First-principles data

half-Heusler LuNiSb, at 8 GPa
functional: r²SCAN
volume: 18.8 A^3/atom
experiment: LuNiSb (F-43m) at ambient pressure: volume = 20.04 Å³/atom (diffraction)

Ti2CSi MAX phase
functional: HSE
remark: doubtful
N(E) within ~0.2 eV of EF: 0.278 states/eV per atom

MgSe2 [No. 140]
functional: PET-OMat-S (machine-learned potential)
volume: 21.4 A^3/atom

Li2GeSiS4 [Fmm2]
functional: r²SCAN
theoretical density: 2.490 g/cm³
⟨dNN⟩: 2.238 Å
lattice parameter a: 7.059 Å
b lattice parameter: 8.754 Å
lattice constant c: 10.48 Å
average nearest-neighbor distance at the 4-coordinate Li site: 2.456 Å

HfTi2Te6 [No. 162], -2% biaxial strain in the (0001) plane
functional: HSE06+D3(BJ)
volume: 25.0 A^3/atom

Au2In2Sb [No. 164], -1.5% uniaxial strain along [11-20]
functional: LDA
N(E) within ~0.2 eV of EF: 0.395 states/eV per atom

BeO [P42/mnm], +1.2% biaxial strain in the (001) plane
functional: Tersoff (force field)
E(ε) − E(0): 3.609 meV/atom
average in-plane stress (σxx + σyy)/2 (tensile > 0): 5.543 GPa

NbCu3 [No. 139]
functional: GGA-PBEsol
volume: 12.9 A^3/atom